Calculated properties

[r²SCAN] TaGeSb (P4/nmm, tetragonal): volume = 19.1 Å³/atom
[HSE] FeIrN4 (P21212, orthorhombic): theoretical band gap = 0.00 eV
[GGA-PBEsol] Ba3GeSe4 (P4/mmm, tetragonal) (remark: doubtful): hole mass (harmonic mean over directions) = 0.540 m_e
[r²SCAN] ZrCoZn5 (P4/mmm, tetragonal), -2.4% biaxial strain in the (001) plane: lattice constant a = 4.082 Å, lattice constant c = 6.465 Å, density = 7.354 g/cm³, mean distance to the nearest neighbour = 2.529 Å, shortest distance from Co to its first shell of neighbours = 2.413 Å, longest distance from Co to its first shell of neighbours = 2.413 Å
[rev-vdW-DF2] NbMo3Se6Te2 (P3m1, trigonal): density of states within about 0.4 eV of the Fermi level = 0.310 states/eV per atom
[GGA-PBEsol] theta-Al2O3, +2.25% shear strain between [100] and [010]: hole mass (harmonic mean over directions) = 4.194 m_e, energy relative to the unstrained cell = 1.793 meV/atom, shear stress = 2.707 GPa
[PET-OMat-S (machine-learned potential)] Mg3V2O8 (Cmce, orthorhombic): volume = 11.5 Å³/atom
[GGA-PBEsol] KScTe4 (P4/nbm, tetragonal): lowest optical phonon at the zone centre (negative if imaginary) = 49.86 cm⁻¹
[r²SCAN] Mg5VO6 (C2/m, monoclinic): bulk modulus = 175 GPa
[HSE06+D3] CO2-III (Cmce, orthorhombic), at 6 GPa: volume = 11.1 Å³/atom; vs experiment: CO2 (Pa-3) at ambient pressure: volume 14.82 Å³/atom (150 K, diffraction)
[DD-r2SCANH] Na3Ba3Sb2Bi (P-62m, hexagonal), +1.2% shear strain between [11-20] and [0001]: theoretical smallest direct gap = 1.496 eV
[GFN1-xTB (tight binding)] NbW7 (P4/mmm), at 12 GPa: volume = 16.1 Å³/atom
[PET-OMat-S (machine-learned potential)] ZnCu4In (F-43m, cubic): longitudinal speed of sound in a polycrystal = 4.243 km/s, transverse speed of sound in a polycrystal = 2.093 km/s, elastic Debye temperature = 289.0 K
[SCAN+rVV10] ZrMnPt2 (P4/mmm, tetragonal): net moment = 0.74 μB/atom
[r2SCAN+rVV10] W2TiMoS8 (Pmm2): density = 5.803 g/cm³, mean distance to the nearest neighbour = 2.405 Å, lattice constant a = 3.200 Å, lattice constant b = 12.29 Å, lattice constant c = 5.590 Å, mean distance from the S site to its 3 nearest neighbours = 2.413 Å
[r2SCAN+D3(BJ)] C6H8N10O10 (P-1, triclinic), +1% biaxial strain in the (001) plane: volume = 9.9 Å³/atom; vs experiment: unstrained C6H8N10O10 (P-1): volume 10.11 Å³/atom (173 K, diffraction)
[r²SCAN] V2MoO8 (Cmm2, orthorhombic), +2% biaxial strain in the (010) plane: longest distance from V to its first shell of neighbours = 1.973 Å, strain normal to the (010) plane = -1.109 %
[LDA] YAgSi (P63/mmc): volume = 19.5 Å³/atom
[GGA-PBEsol] CaCu4In2Sn (R-3m, rhombohedral): density = 7.053 g/cm³, mean distance to the nearest neighbour = 2.646 Å, lattice constant a = 4.386 Å, lattice constant c = 27.25 Å, mean distance from the Cu site to its first shell of neighbours = 3.040 Å
[LDA] NbCo2Sb (Fm-3m, cubic): density of states within about 0.2 eV of the Fermi level = 1.313 states/eV per atom, mean Fermi velocity = 2.111 10⁵ m/s, largest spin moment on one atom = 0.000 μB
[PET-MAD-S 1.6 (machine-learned potential)] spinel ZnTi2O4, +2% biaxial strain in the (111) plane: volume = 10.9 Å³/atom
[HSE] FeCo2Ir2ZnGa2 (Fmm2, orthorhombic): net moment = 0.76 μB/atom
[GGA-PBEsol] HgCdZnSe3 (Imm2, orthorhombic) (remark: doubtful: the gap is so narrow that the bands may be crossed or inverted): theoretical smallest direct gap = 0.043 eV
[HSE] NaLi2Rh3O6 (R-3, rhombohedral): theoretical band gap = 3.35 eV
[HSE06+D3(BJ)] ordered HfPtS3Te0.5Se0.5 (P1, triclinic) (remark: doubtful: it includes the strain energy of another functional's geometry): energy of formation = -1.06 eV/atom
[GGA-PBEsol] MoPtAgAl (F-43m, cubic): net moment = 0.25 μB/atom
[SOGGA] Ti2V2SSe7 (P3m1): theoretical band gap = 0.00 eV
[optB88-vdW] In2Al2NAs3 (Amm2, orthorhombic), +4.5% shear strain between [100] and [001]: theoretical band gap = 0.00 eV
[HSE] Fe5Ni4Si3 (Imm2, orthorhombic), Imm2 order with 67% unlike pairs: density of states within about 0.4 eV of the Fermi level = 0.276 states/eV per atom, spin polarisation near the Fermi level = -9.27 %, largest spin moment on one atom = 3.288 μB
[LDA (VWN)] Nb2Co (P-3m1): net moment = 0.32 μB/atom
[GAM] LaBiCu2O4 (P-3m1, trigonal) (remark: without LO-TO splitting): top optical phonon = 628 cm-1
[r²SCAN] ordered Ge1.5Si1.5C (Pmm2, orthorhombic), -3.6% uniaxial strain along [001], other dimensions held (remark: doubtful: the gap is so narrow that the bands may be crossed or inverted): theoretical band gap = 0.02 eV